First-principles data

Task: estimate the DFT-PBEsol result for NbIr in Cmmm (remark: without LO-TO splitting).
Answer: highest phonon wavenumber at q = 0 (without LO–TO splitting) 222 cm-1

Task: estimate the HSE06+D3(BJ) result for AsOBr in P4/nmm (remark: without LO-TO splitting).
Answer: highest phonon wavenumber at q = 0 (without LO–TO splitting) 540 cm-1

Task: estimate the HSE06+D3 result for SO2 in P1, no. 1 (at 1 GPa) (remark: without LO-TO splitting).
Answer: highest phonon wavenumber at q = 0 (without LO–TO splitting) 1341 cm-1
When SO2 (Aea2) at ambient pressure is measured, the highest zone-centre phonon is 1322 cm⁻¹ (infrared absorption).

Task: estimate the DFT-r2SCAN result for Cd4ZnS3Te2 in R3m, no. 160 (remark: without LO-TO splitting).
Answer: highest phonon wavenumber at q = 0 (without LO–TO splitting) 317 cm-1